Calculated properties

Q: What does r²SCAN+U give for NaLiCa2Mn2V4(PO4)6 [P1, no. 1]?
A: The maximum local magnetic moment is 4.31 Bohr magnetons, the magnetization is 0.00 T and the energy by which FM order is favored over the best competing order is -39 meV per magnetic atom.

Task: estimate the r2SCAN result for NiTa24S49 [Cm, no. 8] (remark: the magnetic order is undecided).
Answer: magnetic moment per atom 0.03 μ_B/atom

Task: estimate the r²SCAN+rVV10 result for ThSbF [I4_1md, no. 109].
Answer: ρ 9.03 g/cm3, decomposition energy (negative if stable) 43 meV/atom, cohesive energy Ec 5.81 eV per atom and density of states at the Fermi level 0.02 per eV per atom

Task: estimate the r²SCAN+rVV10 result for Rb4AsCl3 [P21].
Answer: magnetic moment per atom 0.00 μ_B/atom

Task: estimate the the study of adsorption in HSE06 (starting from r²SCAN's structures) result for a MgHfO3(0001) slab [R-3, no. 148].
Answer: ΔE_F* (HSE06) 2.14 eV

Task: estimate the r²SCAN+U result for a neutral V vacancy in MgVO2 [R-3m] (V-rich).
Answer: formation energy 1.12 eV

Task: estimate the r²SCAN+rVV10 result for a Pb2InTe2Br(010) slab [Cmcm, no. 63].
Answer: E_surf 0.23 J m-2

Q: What does r2SCAN give for Dy4O5S [P2/m, no. 10] (remark: no self-trapped carrier was found)?
A: The hole self-trapping energy is 0.00 eV.

Task: estimate the r2SCAN result for SrLaFeMoO6 [P2_1/c, no. 14].
Answer: maximum local magnetic moment 3.70 Bohr magnetons, magnetization 0.28 T, unsigned degree of spin polarisation at EF 100 % and energy by which FM order is favored over the best competing order 23.3 meV per magnetic atom

Task: estimate the r2SCAN result for an Y2AlSi2(211) slab [Immm, no. 71].
Answer: work function φ 3.63 eV

Task: estimate the r2SCAN result for LiLa2CuO2Se2 [P-4m2, no. 115].
Answer: volume per atom 18.4 Å³ per atom

Q: What does r²SCAN+D4 give for Li3Bi(C6H4O3N)4·4H2O [P1, no. 1]?
A: The magnetic moment per atom is 0.00 μ_B/atom.

Task: estimate the r²SCAN+rVV10 result for a neutral vacancy on the Te sublattice in BaLaAgTe3 [Cmcm, no. 63] (Te-rich).
Answer: formation energy 3.22 eV

Task: estimate the an estimate of Ce³⁺'s light (r²SCAN+U ΔSCF and a learned potential's force constants) result for BaSr2AlO4F [I4/mcm, no. 140].
Answer: estimated Stokes shift of the Ce³⁺ emission 0.12 eV and est. emission FWHM per band (Ce³⁺ doublet, 300 K) 139 meV

Q: What does r²SCAN+rVV10 give for a Si4CS6(110) slab [F-43m, no. 216]?
A: The E_surf is 0.64 J m-2.

Q: What does r²SCAN+rVV10 give for MgHg2Cd8TcS12 [P1, no. 1]?
A: The ρ is 5.04 g/cm3, the decomposition energy (negative if stable) is 131 meV/atom and the cohesive energy Ec is 3.04 eV per atom.

Task: estimate the r2SCAN result for Mg2TaN3 [C2/c, no. 15].
Answer: r2SCAN high-frequency relative permittivity 8.00

Q: What does HSE06 give for SiS2 [P4_2/nmc, no. 137]?
A: The calculated direct band gap is 3.09 eV.

Task: estimate the r²SCAN+rVV10 result for Ac3P2S [Immm, no. 71].
Answer: K0 75 GPa

Q: What does r2SCAN give for an AcRhSi3(001) slab [C2/m, no. 12]?
A: The E_surf is 1.09 J m-2.

Q: What does r²SCAN+rVV10 give for LiAlSiTeSe3 [P1, no. 1]?
A: The K0 is 31 GPa.

Task: estimate the r²SCAN+rVV10 result for CsAlTe2 [I-42d, no. 122].
Answer: volume per atom 38.9 Å³ per atom

Task: estimate the r2SCAN result for Ba2LuScH2O4 [P3121].
Answer: ρ 6.24 g/cm3, decomposition energy (negative if stable) 41 meV/atom and cohesive energy Ec 5.54 eV per atom

Task: estimate the r2SCAN result for Sr2Pd2Au15 [R-3m, no. 166].
Answer: r²SCAN ΔE_ads(O) 1.40 eV, r2SCAN Ead(OOH) 3.16 eV and r2SCAN adsorption energy of O relative to that of OOH -1.76 eV